{"compound": "MoWTe3S", "system": "sheet", "method": "rev-vdW-DF2", "computed VBM–CBM gap [eV]": 1.0}
{"compound": "trigonal Te", "method": "PBE+D3", "volume [Å^3/atom]": 33, "experiment": "volume = 33.99 Å³/atom (diffraction)"}
{"compound": "Sn2Ge2S7Se", "space_group": "P3m1, trigonal", "method": "PBE+D3(BJ)", "crystal density [g/cc]": 4.467, "average nearest-neighbor distance [Å]": 2.518, "unit-cell parameter a [Å]": 3.562, "c-axis length [Å]": 23.21, "mean bond length between the Ge site and its 6 nearest neighbours [Å]": 2.463}
{"compound": "Na2BiSbO6", "space_group": "R3, rhombohedral", "system": "biaxially strained by +1% in the (0001) plane", "method": "DFT (r2SCAN)", "remark": "doubtful", "orientationally averaged effective hole mass (harmonic average) [m₀]": 5.523}
{"compound": "BiVTe4", "space_group": "P2/m, monoclinic", "system": "-3.6% (001) biaxial strain, out-of-plane dimension fixed", "method": "DFT (PBEsol)", "remark": "doubtful", "energy relative to the unstrained structure [meV/atom]": 23.03}
{"compound": "NaInF4", "space_group": "R-3m, rhombohedral", "method": "DFT-LDA", "electron effective mass m* [m₀]": 0.52}
{"compound": "CdZn5SeTe5", "space_group": "P3m1", "method": "DFT (PBEsol)", "orientationally averaged effective hole mass (harmonic average) [m₀]": 0.242}
{"compound": "1T-SnSe2", "system": "uniaxial strain ∥ [1-100]: -3%", "method": "SevenNet-0+D3(BJ) (machine-learned potential)", "min. optical phonon freq. at Γ (imag. as negative) [cm⁻¹]": 118.3}